1. NbW₂Mo₃ (Cmm2), +1.5% biaxial strain in the (010) plane: revPBE D(E) averaged from about 0.2 eV below to about 0.2 eV above E_F 0.519 states/eV per atom
2. cubic SrTiO₃, -4.5% biaxial strain in the (111) plane, other dimensions held: PBEsol electron effective mass 0.48 m₀ [observed: SrTiO3 (Pm-3m): electron mass 1.5 mₑ (a cyclotron mass, at a low temperature, by quantum oscillations, on electron-doped single crystals)]
3. GaAlPSb (P3m1), +3% biaxial strain in the (0001) plane: PBE+D3(BJ) volume per atom 26 Å^3/atom
4. ordered Ge₀.₂₅Si₀.₇₅C (R3m): PBEsol enthalpy of formation 0.6 eV atom⁻¹